DFT results

compound, space group, case, measured, theory, remark, result
Al4Ga4ON7, Cm, two solute atoms near each other, -, HSE, -, calculated largest spacing between adjacent energy levels near the Fermi level 2.852 eV; calculated energy gap between occupied and unoccupied states 0.000 eV
chalcopyrite GaAlAs2, I-42d, "(110) surface, 6.0 Å film", -, GGA-PBEsol, -, surface energy per unit area 0.8 J m-2
Cu2GaYO4, Imm2, -, -, GW (G₀W₀@PBEsol), -, calculated E_g 2.3 eV
HgKC2N2I, Cmcm, "In_{Hg}, 1/6 substitution", -, MACE-MPA-0 (machine-learned potential), -, substitutional energy -0.2 eV
Zn5STe4, Cm, -, -, r²SCAN, -, unit-cell parameter a 7.291 Å; lattice parameter b 21.16 Å; unit-cell parameter c 4.226 Å
CdAg4Ge2S7, Cc, "Pd_{Ag} (site 4 of 4), 1/8 substitution", -, r2SCAN+rVV10, -, net magnetic moment of the simulation cell (spin only) 1 μB; maximum spin magnetic moment on a single atom 0.491 μB
SrBaSiO4, P21/m, -, -, DD-RSH-CAM, -, calculated largest spacing between adjacent energy levels near the Fermi level 8.371 eV; calculated energy gap between occupied and unoccupied states 8.371 eV
NaSO4, P-1, "(001) surface plane, 5.8 Å thick film", -, r²SCAN, -, calculated lowest direct bandgap 4.676 eV
δ-Cr, -, "Sc_{Cr} (12-fold site), 1/32 substitution", -, r²SCAN, -, electronic DOS in a window of about ±0.4 eV centered on the Fermi energy 0.823 states/eV per atom
SrRuP, P4/nmm, -, -, MS1, -, electronic DOS in a window of about ±0.2 eV centered on the Fermi energy 0.514 states/eV per atom
MgSb2F8, C2/m, "sheet, layer count 1", -, r2SCAN+D3(BJ), -, cleavage energy 0.4 J m-2
Hg3STe2, Cm, -, -, Stillinger-Weber (force field), -, mean atomic volume 31 A^3/atom
Zn3LaN3, P63/mmc, "Al_{Zn} (4-fold site), 1/18 substitution", -, WC, doubtful, net magnetic moment of the simulation cell (spin only) 0.238 μB; maximum spin magnetic moment on a single atom 0.039 μB
Cd5ZnSe6, P1, "neutral Se vacancy (site 5 of 6), 24-atom cell, from the pure elements", -, GGA-PBEsol, -, energy of formation 2.6 eV
CuSrAs, P63/mmc, -, -, GGA-PBEsol, -, mean atomic volume 22 A^3/atom
orthorhombic NiGe, -, -, -, GGA-PBEsol, -, E_form -0.4 eV atom⁻¹
Pb4AsI5, P-1, "neutral Pb vacancy (next to 1 As and 5 I), 30-atom cell", -, r2SCAN+rVV10, "doubtful: the moment doesn't fit the electron count, so bands are partly filled on this k-mesh", net magnetic moment of the simulation cell (spin only) 0.500 μB; maximum spin magnetic moment on a single atom 0.188 μB
Ga5Al3As8, P-4m2, "Te substituting for As (next to 1 Al and 3 Ga), 1 in 32", -, HSE, doubtful, substitutional energy 1.2 eV
AlPt9Ta2, P4/mmm, "V_{Pt}^{×} (site 2 of 4), 24-site supercell", -, BLYP, -, electronic DOS in a window of about ±0.4 eV centered on the Fermi energy 0.549 states/eV per atom
Ga2AuPd2, P4/mbm, "Cu_{Au}, 1/6 substitution", -, r2SCAN+SOC, -, electronic DOS in a window of about ±0.4 eV centered on the Fermi energy 0.282 states/eV per atom
GeSe2, I-42d, -, "a = 5.731, c = 9.691 Å (powder X-ray diffraction)", r²SCAN, -, unit-cell parameter a 5.948 Å; unit-cell parameter c 9.543 Å
HfAu2In, Fm-3m, "Cd substituting for In, 1 in 8", -, r²SCAN, -, unit-cell parameter a 6.729 Å; average bond length at the dopant site (8 nearest neighbors) 2.897 Å; ΔV/V (per-atom volumes) -0.293 %
NiIr8, I4/mmm, "(110) surface plane, 11.4 Å thick film", -, LDA (VWN), doubtful: it includes the strain energy of another functional's geometry, surface energy per unit area 3.4 J m-2
ZrPd2Sb, P63/mmc, "(10-10) surface, 3.8 Å film", -, HSE, -, work function Φ 3.9 eV
GaCoZr2, P21/m, "(110) surface plane, 9.1 Å thick film", -, LDA, -, work function Φ 4.7 eV
SrAgGe3, I4mm, -, -, PET-OMat-S (machine-learned potential), -, softest optical mode frequency at q = 0 (negative if unstable) 66.49 cm⁻¹
HC2N3, Cmc21, "(110) surface, 3.9 Å film", -, HSE, -, calculated E_g 4.0 eV
Cd3Gd, P63/mmc, "(0001) surface plane, 4.9 Å thick film", -, r²SCAN, doubtful: it includes the strain energy of another functional's geometry, surface energy per unit area 0.8 J m-2
Rh3Ir, Pm-3m, "(111) surface plane, 6.6 Å thick film", -, HSE12s, -, work function Φ 4.9 eV
Be2Si2AsP3, C2, -, -, HSE, -, calculated E_g 1.7 eV
CoCa2C, I-42d, "Sr_{Ca}, 1/12 substitution", -, r2SCAN+SOC, doubtful: it includes the strain energy of another functional's geometry, substitutional energy 0.3 eV
Ta16V2N9, C2/m, middle pair, -, HSE, doubtful: it includes the strain energy of another functional's geometry, pair interaction energy E_int (negative values indicate attraction) -0.006 eV